DFT results

beta-Mn2V2O7 [C2/m]
functional: r²SCAN+DMFT at 600 K with no U on the anions
optical absorption edge of the insulator at α = 5 μm⁻¹ from dynamical mean-field theory: 1.6 eV
DMFT solar absorptance of a 200 nm film: 52.2 %
α_DMFT(λ = 633 nm): 18.2 per μm
R(633 nm) from DMFT: 25 %
paramagnetic band gap in the DMFT optical calculation: 1.6 eV
measured: band gap = 1.75 eV (beta, monoclinic thortveitite-like, powder, UV-vis diffuse reflectance)

Na3V3O8 [P-3]
functional: r²SCAN+DMFT at 600 K with no U on the anions
optical absorption edge of the insulator at α = 5 μm⁻¹ from dynamical mean-field theory: 2.0 eV
DMFT solar absorptance of a 200 nm film: 42.8 %
α_DMFT(λ = 633 nm): 4.9 per μm
R(633 nm) from DMFT: 18 %

double perovskite Ca₂FeWO₆
functional: PBEsol+DMFT at 600 K with no U on the anions
optical absorption edge of the insulator at α = 5 μm⁻¹ from dynamical mean-field theory: 1.9 eV
α_DMFT(λ = 633 nm): 5.5 per μm
R(633 nm) from DMFT: 20 %
paramagnetic band gap in the DMFT optical calculation: 1.3 eV
DMFT solar absorptance of a 200 nm film: 44.1 %

Mg₆FeO₈ [Fm-3m, No. 225]
functional: PBEsol+DMFT at 600 K with no U on the anions
optical absorption edge of the insulator at α = 5 μm⁻¹ from dynamical mean-field theory: 2.8 eV
α_DMFT(λ = 633 nm): 0.8 per μm
R(633 nm) from DMFT: 14 %
paramagnetic band gap in the DMFT optical calculation: 0.7 eV
DMFT solar absorptance of an insulating film 200 nm thick: 26 %